Calculated properties

formula	symmetry	system	theory	remark	result	expt.
AgNa2F3	Immm	-	DFT-PBEsol	-	polycrystalline transverse sound velocity 2.110 km/s; Debye temperature (elastic) 298.1 K	-
Sc3LaS4	Pm-3m	-1.5% biaxial strain in the (001) plane	DFT-PBEsol	-	lowest ω_opt(Γ) (< 0 if imaginary) 88.52 cm-1	-
Pt5Mn	Cmmm	+2% biaxial strain in the (010) plane	DFT-r2SCAN	-	unit-cell parameter a 3.981 angstrom; b-axis lattice constant 11.56 angstrom; c lattice constant 3.996 angstrom; calculated density 18.61 g cm⁻³; average nearest-neighbor distance 2.739 angstrom; shortest Mn–neighbor distance in the first coordination shell 2.724 angstrom	-
Cd6S5Se	C222	-	PET-OMat-S+D3(BJ) (machine-learned potential)	-	lowest ω_opt(Γ) (< 0 if imaginary) 43.95 cm-1; Tr(κ_L)/3 at 300 K 7.301 W/m-K; directionally averaged lattice thermal conductivity at 300 K without isotope scattering 7.486 W/m-K	-
InRh7	Fm-3m	-	DFT-HSE06	without LO-TO splitting	highest Γ-point phonon frequency 260 cm-1	-
α-quartz SiO2	-	at 8 GPa	non-SCC DFTB (tight binding)	-	atomic volume 10 Å^3/atom	SiO2 (P3221) at ambient pressure: volume 12.57 Å³/atom (diffraction)
CaMg2Al2	I4/mmm	-	TM	-	ΔH_f -0.1 eV atom⁻¹	-
PdPtSi4	P4/mmm	at 15 GPa	DFT-HSE06	-	DOS within ~0.2 eV of E_F 0.160 states/eV per atom	-
ZrPbO4	Cmmm	-	vdW-DF-cx	-	atomic volume 14 Å^3/atom	-
PbSn2Si	I-42d	-	SG4	-	ΔH_f 0.2 eV atom⁻¹	-
CaCdBr2	R-3m	-	DFT-PBEsol	-	lowest ω_opt(Γ) (< 0 if imaginary) 14.65 cm-1; mean electronic dielectric constant ε_∞ 4.642; static refractive index n(0) averaged over directions 2.155; optical anisotropy Δn (n_e − n_o) -0.280	-
Cd2ZnMg2S2Te3	Cm	-	r2SCAN+D3(BJ)-ATM	-	electron effective mass 0.17 m₀	-
Al2CuPd	P4/mmm	-	rev-vdW-DF2	without LO-TO splitting	highest Γ-point phonon frequency 301 cm-1	-
PbGe2Te3	Cm	+1% biaxial strain in the (001) plane	mBJ	-	calculated E_g^dir 1.123 eV	-
PdBaSiGe2	I4mm	-	DFT (LDA)	-	atomic volume 20 Å^3/atom	-
ScTe	P63/mmc	at 1.5 GPa	DFT-HSE06	-	DOS within ~0.2 eV of E_F 0.417 states/eV per atom	-
GaInO3	R3c	-0.75% biaxial strain in the (0001) plane	DFT-r2SCAN	without LO-TO splitting	highest Γ-point phonon frequency 667 cm-1	-
Cs2SiP2	Ibam	-	DFT-r2SCAN	-	static dielectric constant 9	-
Sn4PdCo	P4/mmm	-	MACE-MPA-0 (machine-learned potential)	without LO-TO splitting	highest Γ-point phonon frequency 177 cm-1	-
Pb3HgS2Te2	P3m1	-	OFR2	-	atomic volume 36 Å^3/atom	-
SbSO	I4/mmm	-	DFT-HSE06	-	atomic volume 17 Å^3/atom	-
InGa3P3Sb	Pm	+4.5% shear strain between [010] and [100]	DFT-r2SCAN	without LO-TO splitting	highest Γ-point phonon frequency 346 cm-1	-
Ta2TiGe6	C222	-	SevenNet-0 (machine-learned potential)	-	atomic volume 16 Å^3/atom	-
CdY2SiO6	R-3	-	DFT-r2SCAN	-	electron effective mass 0.48 m₀	-